In the lab, GaSb (zincblende, F-43m) shows a band gap of 0.75 eV (300 K, direct). We ran DFT (LDA) on GaSb (I-4m2) and found that its calculated bandgap energy is 0.0 eV. In the lab, Mo2S3Se (alloy, P63/mmc) shows an optical gap of 1.79 eV (1 layer, photoluminescence). When a 2D slab of Mo₂S₃Se (No. 11) (1 layer) is calculated with rev-vdW-DF2, the calculated bandgap energy is 1.7 eV. When a (010) slab of SnGe₄STe₄ (No. 8) (6.3 Å film) is calculated with HSE06@PBE, the calculated bandgap energy is 1.0 eV. When a (110) slab of CsCl-type cobalt monosilicide (No. 221) (9.8 Å film) is calculated with DFT-PBE, the calculated bandgap energy is 0.0 eV. When a 2D slab of Si₃AsP₂ is calculated with DFT (LDA), the calculated bandgap energy is 1.7 eV. When GeSiO₄ (No. 47) is calculated with HSE06@PBE, the calculated bandgap energy is 4.9 eV. When bulk Bi2Te2Se (kawazulite, rhombohedral tetradymite-type, R-3m) is measured, the band gap is 0.28 eV (295 K, infrared transmission). When a sheet of Bi2Te2Se (R-3m) (2 layers) is calculated with SCAN, the calculated bandgap energy is 0.6 eV. We ran PBEsol+U on a (001) slab of TaVO₅ (No. 11) (12.4 Å film) and found that its calculated bandgap energy is 0.5 eV. When Al3Sb2As (P3m1) is calculated with DFT-PBE, the calculated bandgap energy is 0.3 eV. When GeSe2 (amorphous) is measured, the optical gap is 2.2 eV (optical absorption). When germanium(IV) selenide (GeSe₂) (No. 43) is calculated with HSE06@PBE, the calculated bandgap energy is 2.4 eV. When Ga2AsP (alloy, F-43m) is measured, the band gap is 2.0 eV (300 K). We ran GW (G0W0@PBE) on CuAu-ordered Ga2AsP (P-4m2) and found that its calculated bandgap energy is 1.5 eV. We ran HSE03 on CdZnSeTe (No. 156) and found that its calculated bandgap energy is 0.5 eV.